* MgSnZn2O4 (space group P-42m), +0.8% uniaxial strain along [001]: GGA-PBEsol energy relative to the unstrained structure 0.118 meV per atom, uniaxial normal stress (compression negative) 0.432 GPa
* galena (PbS) (space group Fm-3m), -0.5% biaxial strain in the (001) plane: PET-OMat-S (machine-learned potential) (remark: without LO-TO splitting) highest Γ-point phonon frequency 53 cm-1; vs measured: unstrained PbS (Fm-3m): highest zone-centre phonon = 65 cm⁻¹ (at 300 K)
* Hf₃NbO₈ (space group Amm2, no. 38), -2% uniaxial strain along [010]: GGA-PBEsol energy relative to the unstrained structure 3.534 meV per atom, uniaxial normal stress (compression negative) -5.154 GPa
* InGaAlN3 (space group P3m1): PET-OMAD-S (machine-learned potential) volume per atom 12.4 Å3/atom
* RuIrGeSi (space group P4mm, no. 99), +0.5% biaxial strain in the (001) plane: optB88-vdW volume per atom 14.2 Å3/atom
* AlInGa₂O₆ (space group P3̄m1, no. 164), -0.5% biaxial strain in the (0001) plane: GGA-PBEsol electron effective mass m* 0.25 m_0
* Ag₆InSi (space group P4/mmm, no. 123): LAK near-Fermi-level density of states (DOS, window half-width ≈ 0.2 eV) 0.269 states/eV per atom
* NbW₂Mo (space group P4mm, no. 99): PET-OMat-S (machine-learned potential) elastic constant C44 87.21 GPa, Poisson's ratio νH in the Hill approximation 0.322, polycrystalline longitudinal sound velocity 5.266 km s⁻¹, polycrystalline transverse sound velocity 2.698 km s⁻¹, elastic Debye temperature θD 353.2 K
* In₂PSb (space group P4̄m2, no. 115): LDA volume per atom 29.1 Å3/atom
* MgSiAs₂ (space group R3̄m, no. 166), +3% biaxial strain in the (0001) plane, other dimensions held: WC near-Fermi-level density of states (DOS, window half-width ≈ 0.2 eV) 0.483 states/eV per atom, average Fermi velocity 5.813 10⁵ m/s
* HfTiN2F2 (space group P-4m2): GGA-PBEsol (remark: doubtful) harmonic mean of the directional hole effective masses 1.420 m_0
* GeSiO4 (space group I-4), on the lattice of SnSiO4: GLLB-SC (remark: doubtful) harmonic mean of the directional hole effective masses 3.747 m_0